Comparing methods with experiment: volume

### C8H8Br2N2O3 (Cc)
| source | value | notes |
|---|---|---|
| lab | 11.42 Å³/atom | 173 K, diffraction |
| r2SCAN+rVV10 | 10.85 Å³/atom | calculated |

### C8H5N5 (P-1)
| source | value | notes |
|---|---|---|
| lab | 11.91 Å³/atom | 293 K, diffraction |
| r2SCAN+rVV10 | 11.07 Å³/atom | calculated |

### Cs13Nb2In6As10 (P-1)
| source | value | notes |
|---|---|---|
| lab | 36.84 Å³/atom | 293 K, diffraction |
| r2SCAN+rVV10 | 37.14 Å³/atom | calculated |

### H14SiC4N2F6 (P-1)
| source | value | notes |
|---|---|---|
| lab | 8.58 Å³/atom | 296 K, diffraction |
| r2SCAN+rVV10 | 7.86 Å³/atom | calculated |